HgCu2SiTe4 (Pmn21, orthorhombic) by DFT (PBEsol) => formation energy -0.08 eV per atom
Fe3N2 (R-3c, rhombohedral), 120° magnetic order by DFT (r2SCAN) => net magnetic moment μ 0.00 μ_B/atom
AlBN2 (P3m1, trigonal) by DFT (PBEsol) (remark: without LO-TO splitting) => highest optical phonon frequency at Γ 1019 1/cm
Ag3Sn (P63/mmc) by r2SCAN-L => V/N 19.3 Å³ per atom [experiment: Ag3Sn (Pmmn): volume = 18.49 Å³/atom (diffraction)]
Ca4AsSe2Cl (I4/mmm, tetragonal) by DFT (LDA) (remark: doubtful) => conduction-band effective mass 0.37 m_e
OsS2Br12 (C2/m, monoclinic), at 1 gigapascals by r2SCAN+rVV10 => max. atomic spin moment ms 1.281 μB
CaSc2O4 (Pnma), +5.4% shear strain between [100] and [010] by hybrid DFT (HSE06) => theoretical lowest direct band-gap energy E_dir 5.220 eV
Cr2Nb2TaN5 (Imm2, orthorhombic), at 5 gigapascals by HISS => theoretical bandgap energy 0.00 eV
InPd6Gd2 (P-3m1, trigonal), under uniaxial strain of +0.75% in the [0001] direction by DFT (PBEsol) => spin polarization P close to the Fermi level -3.49 %, max. atomic spin moment ms 6.973 μB, E_strain 0.283 meV/atom, axial stress under uniaxial loading (tensile positive) 0.602 GPa
TaLi2O3 (C2/c, monoclinic) by SevenNet-l3i5 (machine-learned potential) => highest Γ-point phonon frequency of the simulation cell 540.1 1/cm, total-energy difference E − E(ordered C2/m) 10.34 meV/atom
Ta4W (I4/m) by WC => theoretical bandgap energy 0.00 eV
ZnCuSrAs2 (C2, monoclinic) by DFT (PBEsol) => formation energy -0.54 eV per atom
Nb6Si2BC (C2/m, monoclinic) by DFT (r2SCAN) => formation energy -0.70 eV per atom
Pd8Cr (I4/mmm, tetragonal), antiferromagnetic order between adjacent (001) planes by DFT (r2SCAN) => net magnetic moment μ 0.00 μ_B/atom
Al4Ni2Mn (R-3m, rhombohedral) by PET-OMat-S (machine-learned potential) => formation energy -0.50 eV per atom
RuIr3O8 (R-3, rhombohedral) by DFT (LDA) => theoretical bandgap energy 0.00 eV
In3Lu (Pm-3m, cubic) by TASK => near-Fermi-level density of states (DOS, window half-width ≈ 0.4 eV) 0.379 states/eV per atom
Ti4Se6TeS (P1), on the lattice of Mo4Se6TeS by rVV10 => theoretical bandgap energy 0.00 eV
ordered Hg0.6Zn0.4Se (Cm, monoclinic), under uniaxial strain of +1% in the [100] direction by Stillinger-Weber (force field) => E_strain 0.507 meV/atom, axial stress under uniaxial loading (tensile positive) 0.644 GPa
V2CS (P63/mmc, hexagonal) by DFT (r2SCAN) => C33 346.8 GPa, C44 131.6 GPa, Poisson's ratio (Hill) 0.265, polycrystalline longitudinal sound velocity 8.110 km s⁻¹, transverse sound velocity vt of the polycrystalline aggregate 4.583 km s⁻¹, Debye characteristic temperature from elastic data 677.4 K
fergusonite NbYO4, biaxially strained by -1.5% in the (010) plane by hybrid DFT (HSE06) => theoretical lowest direct band-gap energy E_dir 5.478 eV, E_strain 6.639 meV/atom, mean biaxial stress (tension positive) -5.637 GPa [experiment: unstrained NbYO4 (monoclinic fergusonite, C2/c): band gap = 4.55 eV (powder, UV-vis diffuse reflectance)]
EuPdRuGe2 (I-4m2) by MACE-MPA-0 (machine-learned potential) => wavenumber of the lowest-lying optical phonon at the Brillouin zone centre (negative if imaginary) 77.10 1/cm
LaCdSrBaTe4 (P2/m, monoclinic) by HSEsol => theoretical bandgap energy 0.00 eV
Mg2SiO4 (P-3m1, trigonal) by PBEsol+D3 => theoretical bandgap energy 4.72 eV [experiment: Mg2SiO4 (forsterite, Pnma): band gap = 8.8 eV]